First-principles data

[GAM] KCsO [C2/m]: calculated band gap E_g = 0.48 eV
[OFR2] Au4CuPd3 [Cmmm]: calculated band gap E_g = 0.00 eV
[HISS] TaRhP [Pnma], (001) surface, 3.6 Å film: calculated band gap E_g = 0.00 eV; vs measured: bulk TaRhP (C37 (Co2Si type), Pnma): band gap = 0 eV (a metal, no gap)
[DFT (LDA)] Al5P2As2Sb [R3m], (11-20) slab, 8.0 Å thick layer: calculated band gap E_g = 0.94 eV
[r2SCAN+D3(BJ)] SbTeBr [P3m1], two-dimensional structure, 5-layer: calculated band gap E_g = 0.00 eV
[AM05] Sn2InTlTi2 [Pm]: calculated band gap E_g = 0.00 eV
[DFT-PBEsol] Sn2InLa6 [P-62m], (10-10) slab, 22.6 Å thick layer: calculated band gap E_g = 0.00 eV
[DFT-HSE06] Ni2PdPt, thin film exposing the (11-20) face, roughly 8 Å in thickness, outermost Pd sites occupied by Co: calculated band gap E_g = 0.00 eV
[optB88-vdW] SnCd3K2P4 [Cm], (010) slab, 6.4 Å thick layer: calculated band gap E_g = 0.00 eV
[DFT (LDA)] clinocervantite (antimony tetroxide), (001) slab, 9.1 Å thick layer: calculated band gap E_g = 0.00 eV; vs measured: bulk SbO2 (Pna21): band gap = 3.26 eV (powder, UV-vis absorption at room temperature)
[mBJ] Ga4As3Bi [P-43m]: calculated band gap E_g = 0.42 eV
[WC] AlCuPtRu [Pmmm]: calculated band gap E_g = 0.00 eV
[HSE06+D3] Sb2SeTe2 [C2/m]: calculated band gap E_g = 0.42 eV; vs measured: Sb2SeTe2 (alloy, R-3m): band gap = 0.38 eV (4.2 K, infrared transmission)
[HSEsol] SnGe2 [Imma], (100) surface, 8.4 Å film, hydrogen-capped: calculated band gap E_g = 1.24 eV
[HSE12s] Sr2AgO2Br [R-3m], (11-20) surface, 6.0 Å film: calculated band gap E_g = 3.23 eV
[r2SCAN+SOC] RuW2Ta3 [P4/mmm], (101) slab, 12.1 Å thick layer: calculated band gap E_g = 0.00 eV
[PBEsol+SOC] PdPt2Co [R-3m]: calculated band gap E_g = 0.00 eV
[CAM-B3LYP] Al6P2As3Sb [Pmm2]: calculated band gap E_g = 3.99 eV
[r2SCAN+D3(BJ)-ATM] Sc5GeS4 [I4/m]: calculated band gap E_g = 0.00 eV
[DFT-HSE06] TaNb4Ge3 [I4/mcm], (100) surface, 10.1 Å film: calculated band gap E_g = 0.00 eV
[DFT-HSE06] Hg3Mg2SSe4 [Cm]: calculated band gap E_g = 0.77 eV
[r2SCAN+D3(BJ)] YNbSi [P4/nmm], (100) surface, 11.9 Å film: calculated band gap E_g = 0.00 eV
[DFT-r2SCAN] Co2CaP2 [P4/nmm], (100) slab, 3.8 Å thick layer: calculated band gap E_g = 0.00 eV
[MS1] CdCsAs [P4/nmm], (100) slab, 13.8 Å thick layer: calculated band gap E_g = 0.59 eV